With r²SCAN, we obtain for TaLa$_{3}$S$_{7}$ (Cmcm) (+3% (001) biaxial strain) a theoretical E$_{g}$ of 1.45 eV.
With HSE06, we obtain for C$_{4}$H$_{12}$I$_{4}$N$_{2}$ (P$\bar{1}$) (at 6 GPa) a theoretical E$_{g}$ of 2.46 eV.
Calculations on ordered GeSe$_{0.25}$Te$_{0.75}$ (Cm) with SG4 yield a theoretical E$_{g}$ of 0.37 eV.
Calculations on Sn$_{2}$In$_{3}$PtSr$_{3}$ (P$\bar{6}$2m) (+1% axial strain along [0001] at fixed cross-section) with LDA yield a theoretical E$_{g}$ of 0.00 eV.
In the lab, Cu2Sc2Sr3O5Se2 (I4/mmm) shows a band gap of 2.9 eV. With HSE06, we obtain for Cu$_{2}$Sc$_{2}$Sr$_{3}$O$_{5}$Se$_{2}$ (I4/mmm) a theoretical E$_{g}$ of 2.79 eV.
With GW (G₀W₀@PBEsol), we obtain for ScGe2BiTe5 (P3m1) (-3% biaxial strain in the (0001) plane, other dimensions held) a theoretical E$_{g}$ of 0.58 eV.
With MN12-SX, we obtain for RbKBa₂Sb₂ (No. 187) (constrained to the CsKBa₂Sb₂ lattice) a theoretical E$_{g}$ of 0.85 eV.
Calculations on CsNbN2 (Fd-3m) with r2SCAN0 yield a theoretical E$_{g}$ of 3.55 eV.
With HSE06, we obtain for Ti$_{2}$LaBaS$_{5}$ (P4/mmm) a theoretical E$_{g}$ of 0.00 eV.
In experiments on unstrained InF3 (R-3c), the band gap is 8.2 eV. Calculations on InF$_{3}$ (indium fluoride) (R$\bar{3}$c) (-2% (0001) biaxial strain) with PBE0@PBE yield a theoretical E$_{g}$ of 7.18 eV.
With LDA, we obtain for Ru$_{3}$V$_{2}$Y (P4/mmm) (at 3 GPa) a theoretical E$_{g}$ of 0.00 eV.
With LDA+U, we obtain for SrSiNbVO$_{8}$ (P3) a theoretical E$_{g}$ of 3.12 eV.
Calculations on Zn$_{3}$Mg$_{2}$S$_{3}$Te$_{2}$ (R3m) with HSE06 yield a theoretical E$_{g}$ of 1.56 eV.
Measurements on unstrained CdTe (zincblende, F-43m) find a band gap of 1.43 eV (298 K). With B3LYP, we obtain for zinc-blende CdTe (F-43m) (+3% shear strain between [001] and [110]) a theoretical E$_{g}$ of 1.69 eV.
With v2-sregTM, we obtain for C48H20Cl4 (P-1) a theoretical E$_{g}$ of 2.15 eV.
Calculations on Ni2AuIn2 (P3m1) (at 16 GPa) with PBEsol yield a theoretical E$_{g}$ of 0.00 eV.
With rev-vdW-DF2, we obtain for ordered Zr$_{0.75}$Ti$_{0.25}$S$_{2}$ (R$\bar{3}$m) a theoretical E$_{g}$ of 0.41 eV.
Calculations on SnAg$_{4}$ (C2/m) (+2.4% (100) biaxial strain) with PBEsol yield a theoretical E$_{g}$ of 0.00 eV.
Calculations on C$_{3}$H$_{12}$GaN (R3m) (at 8 GPa) with HSE06+D3 yield a theoretical E$_{g}$ of 6.52 eV.
With HSE06, we obtain for Ni$_{2}$PtCoSi$_{4}$ (I4mm) (-1.2% (001) biaxial strain) a theoretical E$_{g}$ of 0.00 eV.
Calculations on Ga5P2BiSb2 (R3m) with HSE06 yield a theoretical E$_{g}$ of 0.00 eV.
With PBEsol, we obtain for Cd$_{2}$HgMgTe$_{4}$ (R3m) (with the lattice vectors of MgHgZn$_{2}$Te$_{4}$) a theoretical E$_{g}$ of 0.61 eV.
In experiments on Ca3WO6 (P21/c), the band gap is 3.6 eV (powder, diffuse reflectance). Calculations on double perovskite tricalcium tungstate with GLLB-SC yield a theoretical E$_{g}$ of 5.61 eV.
With TM, we obtain for Fe6GaGe (P4/mmm) (+3% biaxial strain in the (001) plane) a theoretical E$_{g}$ of 0.00 eV.